At the DFT-PBE level, a (001)-oriented Bi2 Ga1 In1 surface (P4$_2$/nmc, tetragonal) (19.7 Å film) shows a WF of 4.40 eV.
According to DFT-PBE, sulfur-site arsenic (As$_{\mathrm{S}}$) (site 1 of 5) in a sheet of Hf2 S10 Zr3 (5% As) has a WF of 6.01 eV.
At the r²SCAN+rVV10 level, the (10-10) surface of hcp Ir (P63/mmc) (11.9 Å film) shows a WF of 5.60 eV. Measurements on Ir (Fm-3m) find a work function of 5.27 eV (thermionic).
According to revPBE, an atomically thin sheet of Mo1 O6 W1 (Amm2, orthorhombic) (2 layers) (remark: doubtful) has a WF of 7.79 eV.
According to DFT-PBE, the (10-10) surface of 1T-RhTe2 (P-3m1) (6.8 Å film) has a WF of 4.64 eV.
At the DFT-PBE level, a (100)-oriented Bi1 La1 Sr1 surface (I4/mmm, tetragonal) (7.3 Å film) shows a WF of 2.84 eV.
According to hybrid DFT (HSE06), a thin (010)-oriented layer of Ca2 Ge1 Sn1 (about 9 Å thick (on the ordered crystal's own axes), with Ba for the outermost Ca) (remark: doubtful: this k-mesh is coarse for a metal) has a WF of 2.74 eV.
At the DFT-PBEsol level, a (001)-oriented Ag surface (Fm-3m, cubic) (6.1 Å film) shows a WF of 4.46 eV. Experiment gives it a work function of 4.64 eV (fcc, single crystal, (001) face).
At the DFT (LDA) level, a (100)-oriented Cu1 Mn2 Sn1 surface (Ama2, orthorhombic) (8.6 Å film) shows a WF of 4.54 eV.
At the DFT (LDA) level, a sheet of MoTe2 (P21/m) (1 layer) shows a WF of 4.72 eV. In experiments on MoTe2 (1T' (monoclinic), P21/m), the work function is 4.5 eV (film, UPS).
At the DFT (LDA) level, the (11-20) surface of ScIn2GaN4 (R-3m) (6.4 Å film) shows a WF of 5.01 eV.
According to DFT-PBE, a (110)-oriented Hf1 Si1 Ta1 surface (Fmmm, orthorhombic) (6.7 Å film) has a WF of 3.67 eV.